| Compound | Space group | System | measured | Theory | Remark | Result |
|---|---|---|---|---|---|---|
| AgLaSb$_2$ | P4/nmm | - | - | LDA | - | DOS near E$_F$ (about ±0.2 eV) 0.267 states/eV per atom |
| beryllium carbide (Be$_2$C) | Fm-3m | - | volume 6.77 Å³/atom (diffraction) | CHGNet 0.3.0 (machine-learned potential) | - | volume 7 Å3/atom |
| TaNbLi$_2$O$_6$ | R3 | - | - | PBE | - | a-axis length 5.250 Å; cell length c 14.45 Å; ρ 5.541 g/cm³; ⟨d$_{NN}$⟩ 1.960 Å |
| W3MoO12 | Pmm2 | +0.8% biaxial strain in the (001) plane | - | PBEsol | - | volume 14 Å3/atom |
| TiCl4 | C2/c | - | - | PET-OMat-S+D3(BJ) (machine-learned potential) | - | heat of formation -1.8 eV/atom |
| CsCl-type cesium hydride | - | +0.75% shear strain between [110] and [001] | - | PBE | - | ⟨d$_{NN}$⟩ 3.330 Å; min. Cs–1NN distance 3.330 Å; longest center-to-vertex distance in the Cs coordination polyhedron 3.353 Å |
| Cd$_2$SeTe | R3m | - | - | SevenNet-l3i5 (machine-learned potential) | - | minimum optical phonon frequency ω$_{min}$ at the Γ point (imaginary modes negative) 29.38 cm-1 |
| NiPtFe$_2$ | I4/mmm | - | - | PBEsol | - | volume 12 Å3/atom |
| NiClI | R3m | at 4 GPa | - | PBE+D3(BJ) | - | a-axis length 3.602 Å; cell length c 17.02 Å; ρ 5.756 g/cm³; ⟨d$_{NN}$⟩ 2.486 Å; min. I–1NN distance 2.614 Å; longest center-to-vertex distance in the I coordination polyhedron 2.614 Å |
| AlGa$_2$P$_3$ | Cc | - | - | PBEsol | doubtful | effective mass of electrons 0.33 m₀ |
| Ti4CN3 | Pm-3m | - | - | PBEsol | - | DOS near E$_F$ (about ±0.2 eV) 0.364 states/eV per atom |
| Lu$_3$C$_2$I | P-3m1 | - | - | PBE | - | volume 20 Å3/atom |
| Al$_4$NiCo$_2$Ir | Pmmm | -2.25% biaxial strain in the (001) plane, other dimensions held | - | PBEsol | - | net magnetic moment μ 0.0 μ_B/atom |
| Cd4SiS6 | Cc | - | - | PBE | - | directionally averaged hole effective mass (harmonic mean) 1.124 m₀ |
| Sr$_6$SiGeO$_2$ | Imm2 | on the lattice of Ca6SiGeO2 | - | PBE | - | ⟨d$_{NN}$⟩ 2.508 Å; average distance from the Sr site to its 2 nearest neighbors 2.392 Å |
| Sc$_2$SeTe$_2$ | R3m | - | - | PET-OMAD-S+D3(BJ) (machine-learned potential) | - | compression modulus 43 GPa |
| AlGa$_2$YN$_4$ | Pm | - | - | PET-OMAD-S (machine-learned potential) | - | minimum optical phonon frequency ω$_{min}$ at the Γ point (imaginary modes negative) 115.3 cm-1 |
| Co6PdGaN2 | P4/mmm | +3% shear strain between [110] and [001] | - | MACE-MPA-0 (machine-learned potential) | - | strain energy 1.808 meV/atom; shear stress 1.874 GPa |
| zinc-blende hafnium carbide | F-43m | -1.2% uniaxial strain along [111] | - | PBEsol | - | strain energy 0.984 meV/atom; uniaxial normal stress (compression negative) -1.632 GPa |
| SrSnO2 | P21/m | - | - | PBEsol | - | effective mass of electrons 0.95 m₀ |
| defect chalcopyrite mercury thiogallate | I-4 | +2% uniaxial strain along [001], other dimensions held | - | PBE+D3(BJ) | - | directionally averaged hole effective mass (harmonic mean) 0.412 m₀ |
| ZnSe | R3m | +1.5% biaxial strain in the (0001) plane | unstrained ZnSe (zincblende, F-43m): electron mass 0.14 m_e (300 K) | r2SCAN | - | effective mass of electrons 0.12 m₀ |
| B$_3$Nb$_3$N$_8$ | P-6 | on the lattice of B3V3N8 | - | PBEsol | - | ⟨d$_{NN}$⟩ 1.660 Å; average distance from the Nb site to its 4 nearest neighbors 1.962 Å |
| Zn$_5$Mg$_3$O$_8$ | P3m1 | -1% biaxial strain in the (11-20) plane | - | PBEsol | - | a-axis length 3.241 Å; cell length c 20.46 Å; ρ 4.659 g/cm³; ⟨d$_{NN}$⟩ 1.967 Å; min. Zn–1NN distance 1.969 Å; longest center-to-vertex distance in the Zn coordination polyhedron 1.987 Å |
| SnPbPAs | R3m | - | - | AM05+SOC | - | DOS near E$_F$ (about ±0.2 eV) 0.452 states/eV per atom; average band velocity magnitude at E$_F$ 6.843 10⁵ m/s |
| In$_3$Ag$_3$Li$_2$ | Cm | - | - | PBE | - | ρ 7.336 g/cm³; ⟨d$_{NN}$⟩ 2.884 Å; β angle of the conventional unit cell 118.8 degrees; min. In–1NN distance 2.832 Å |
| Sn4S5Se3 | Cm | -0.8% biaxial strain in the (001) plane | - | PBEsol | doubtful | directionally averaged hole effective mass (harmonic mean) 0.750 m₀ |
| lead bromide (PbBr$_2$) | Cmce | +1% biaxial strain in the (001) plane | unstrained PbBr2 (Pnma): optical gap 3.93 eV (8 K, two-photon excitation spectroscopy) | PBE0@PBE | - | calculated minimum direct energy gap 4.130 eV |
| Al$_5$V | R-3c | -1% biaxial strain in the (0001) plane | - | PBE | - | DOS near E$_F$ (about ±0.4 eV) 0.396 states/eV per atom; strain energy 2.047 meV/atom; mean in-plane stress σ$_∥$ (positive = tensile) -2.219 GPa |
| hcp cadmium | - | -3% biaxial strain in the (10-10) plane | unstrained Cd (P63/mmc): volume 21.59 Å³/atom (diffraction) | PBEsol | - | volume 21 Å3/atom |
| Ti$_2$CdGeO$_6$ | R3 | - | - | PBE | - | a-axis length 5.179 Å; cell length c 16.25 Å; ρ 4.971 g/cm³; ⟨d$_{NN}$⟩ 1.971 Å |
| IrPdCoFe | Pmmm | - | - | SevenNet-0 (machine-learned potential) | without LO-TO splitting | highest optical phonon frequency at Γ 192 cm-1 |